Computed values

1. Li2WO4 (space group Pnma): r2SCAN cell volume per atom 11.8 Å³ per atom [observed: Li2WO4 (C2/c): volume 10.36 Å³/atom (diffraction)]
2. monoclinic AgCdI3 (space group Cc): HSE06 cell volume per atom 41.3 Å³ per atom
3. Li2RhAl (space group Fm-3m): r2SCAN cell volume per atom 12.7 Å³ per atom [observed: Li2RhAl (F-43m): volume 13.57 Å³/atom (diffraction)]
4. tetragonal BaMgTl3 (space group I-4m2): PBEsol cell volume per atom 30.4 Å³ per atom
5. trigonal BaLi6Zn2 (space group P-3m1): PBEsol cell volume per atom 21.6 Å³ per atom
6. trigonal AgMo2O8Sc (space group P-3m1): r2SCAN cell volume per atom 15.6 Å³ per atom
7. rhombohedral BBrSe3Tl4 (space group R3m): PBEsol cell volume per atom 29.2 Å³ per atom
8. orthorhombic B8Cl2Nb5 (space group Immm): r²SCAN+rVV10 cell volume per atom 11.8 Å³ per atom
9. HfOBr2 (space group Immm): r²SCAN+rVV10 cell volume per atom 24.4 Å³ per atom
10. orthorhombic Ba2Pt3 (space group Cmce): r²SCAN+rVV10 cell volume per atom 24.8 Å³ per atom
11. Ti2W (space group P-3m1): r2SCAN cell volume per atom 16.3 Å³ per atom
12. RbIO3 (space group R3m): r2SCAN cell volume per atom 18.7 Å³ per atom [observed: RbIO3 (Pm-3m): volume 18.47 Å³/atom (diffraction)]
13. hexagonal Te2TiZr (space group P-6m2): r²SCAN+rVV10 cell volume per atom 22.5 Å³ per atom
14. trigonal CaMg2Sb2 (space group P-3m1): rev-vdW-DF2 cell volume per atom 28.2 Å³ per atom [observed: volume 28.51 Å³/atom (diffraction)]
15. tetragonal Al4Au4Na (space group I422): PBEsol cell volume per atom 20.3 Å³ per atom
16. monoclinic AgClSb2Se3 (space group P21/m): r²SCAN+rVV10 cell volume per atom 24.6 Å³ per atom
17. rhombohedral Na3O6SbZr (space group R-3c): r2SCAN cell volume per atom 13.4 Å³ per atom
18. orthorhombic PdS2 (space group Pbca): r2SCAN cell volume per atom 20.1 Å³ per atom [observed: volume 18.99 Å³/atom (diffraction)]
19. K2AlF5 (space group P4/mmm): r²SCAN+rVV10 cell volume per atom 15.7 Å³ per atom [observed: volume 16.45 Å³/atom (diffraction)]
20. RbLiMoO4 (space group Pc): r2SCAN cell volume per atom 18.9 Å³ per atom
21. tetragonal LuNi2Si2 (space group I4/mmm): r2SCAN cell volume per atom 14.2 Å³ per atom
22. tetragonal PdV2 (space group P4/nmm): PBEsol cell volume per atom 13.5 Å³ per atom
23. orthorhombic BCTcV (space group Cmcm): r2SCAN cell volume per atom 9.5 Å³ per atom
24. hexagonal Hf2InN (space group P63/mmc): r2SCAN cell volume per atom 16.7 Å³ per atom
25. rhombohedral Cl6CsK2Tb (space group R3): PBEsol cell volume per atom 33.6 Å³ per atom
26. trigonal CN4ThZr (space group P3m1): r2SCAN cell volume per atom 14.6 Å³ per atom
27. orthorhombic tritin tetroxide (Sn3O4) (space group Aea2): r2SCAN cell volume per atom 16.8 Å³ per atom
28. cubic CCdTh3 (space group Pm-3m): r2SCAN cell volume per atom 26.4 Å³ per atom
29. orthorhombic BiCsF4 (space group Cmc21): rev-vdW-DF2 cell volume per atom 23.2 Å³ per atom
30. Na2Be2AsP (space group Pmma): r2SCAN cell volume per atom 17.9 Å³ per atom
31. rhombohedral GaGeSe (space group R-3m): r²SCAN+rVV10 cell volume per atom 24.1 Å³ per atom
32. orthorhombic AsLiRh (space group Pnma): r2SCAN cell volume per atom 15.4 Å³ per atom